| formula | symmetry | system | method | remark | result | experimental value |
|---|---|---|---|---|---|---|
| C10H5ClO3 | P-1, triclinic | at 2 GPa | rVV10 | doubtful | hole effective mass (harmonic mean over directions) 7.152 mₑ | - |
| ordered SnSe0.5Te0.5 | - | two-dimensional structure | rev-vdW-DF2 | - | hole effective mass (harmonic mean over directions) 0.095 mₑ | - |
| chlorothiazide form I (C7H6ClN3O4S2) | - | +1.5% biaxial strain in the (001) plane, other dimensions held | r2SCAN+D3(BJ)-ATM | doubtful | hole effective mass (harmonic mean over directions) 6.807 mₑ | - |
| ordered Hg0.25Zn0.75Se | P-4m2, tetragonal | - | r2SCAN meta-GGA | - | hole effective mass (harmonic mean over directions) 0.223 mₑ; G_Hill 24.62 GPa; VRH Young's modulus 65.15 GPa; elastic constant C11 100.8 GPa; elastic constant C12 30.38 GPa | - |
| ordered Ba2HgAs0.5P1.5 | P1, triclinic | P1 order with 44% unlike pairs | r2SCAN meta-GGA | - | hole effective mass (harmonic mean over directions) 0.298 mₑ; total energy with respect to the Cm configuration with 44% unlike-atom pairs 2.923 meV per atom | - |
| Mg7S5Se2 | R-3m, rhombohedral | - | DFT (PBEsol) | - | hole effective mass (harmonic mean over directions) 0.521 mₑ | - |
| CsVCl6 | F-43m, cubic | - | r2SCAN meta-GGA | doubtful | hole effective mass (harmonic mean over directions) 2.382 mₑ | - |
| C5H3I2N | Fmm2, orthorhombic | -0.75% uniaxial strain along [100] | r2SCAN+D3(BJ) | - | hole effective mass (harmonic mean over directions) 1.013 mₑ; ΔE vs. the undeformed cell 0.043 meV per atom; uniaxial stress σ (positive in tension) -0.116 GPa | - |
| NaGaSTe | Ima2 | at 4.5 GPa | DFT-LDA | - | hole effective mass (harmonic mean over directions) 0.679 mₑ | - |
| Sn2GeS6 | R-3 | - | rev-vdW-DF2 | - | hole effective mass (harmonic mean over directions) 0.996 mₑ | - |
| ordered K0.5Na0.5CuS | Pmma, orthorhombic | Cm order with 57% unlike pairs | r2SCAN meta-GGA | - | hole effective mass (harmonic mean over directions) 0.301 mₑ; energy relative to the ordered Imm2 structure 0.623 meV per atom | - |
| Ni2SiO4 spinel | - | at 5 GPa | HSE06 hybrid DFT | - | hole effective mass (harmonic mean over directions) 1.147 mₑ; highest spin moment of any atom 1.708 μ_B | Ni2SiO4 (Pnma): ordered moment = 2.08 μB (for Ni, the larger of two sites' moments, at 2 K, by neutron diffraction, on a powder) |
| ordered ZnSiP1.5As0.5 | C2, monoclinic | - | DFT (PBEsol) | - | hole effective mass (harmonic mean over directions) 0.240 mₑ | - |
| Ba3ZrTi2O9 | Pmm2, orthorhombic | +2% biaxial strain in the (010) plane | DFT-LDA | doubtful | hole effective mass (harmonic mean over directions) 1.305 mₑ | - |
| BeCd6S7 | R3m, rhombohedral | - | r2SCAN meta-GGA | - | hole effective mass (harmonic mean over directions) 0.509 mₑ | - |
| Mg2GeO4 | Fd-3m, cubic | at 10 GPa | WC | doubtful | hole effective mass (harmonic mean over directions) 0.893 mₑ | - |
| PbMoO4 | I41/a | at 16 GPa | DFT-LDA | - | hole effective mass (harmonic mean over directions) 0.834 mₑ | - |
| CO2 | P42/mnm, tetragonal | - | mBEEF | doubtful | hole effective mass (harmonic mean over directions) 3.127 mₑ | - |
| AuAlO2 | Pna21 | on the lattice of AgAlO2 | TM | - | hole effective mass (harmonic mean over directions) 2.150 mₑ | - |
| PbGeSi4N8 | I-4, tetragonal | +1.5% shear strain between [100] and [001] | HSE06 hybrid DFT | doubtful | hole effective mass (harmonic mean over directions) 1.408 mₑ | - |
| NaSr2Ca2B3N6 | Fmmm, orthorhombic | - | DFT (PBEsol) | - | hole effective mass (harmonic mean over directions) 0.762 mₑ; G_Hill 45.15 GPa; VRH Young's modulus 114.8 GPa; polycrystalline Poisson's ratio ν (Hill average) 0.271; isotropic aggregate VP 6.560 km/s | - |
| Bi2LaInO6 | R3 | - | r2SCAN+rVV10 | doubtful | hole effective mass (harmonic mean over directions) 4.045 mₑ | - |
| BaSrMnO4 | I4mm, tetragonal | - | vdW-DF | - | hole effective mass (harmonic mean over directions) 1.919 mₑ; highest spin moment of any atom 2.478 μ_B | - |
| Rb2PdH6 | Fm-3m, cubic | +0.5% biaxial strain in the (001) plane | LDA+SOC | doubtful | hole effective mass (harmonic mean over directions) 1.944 mₑ | - |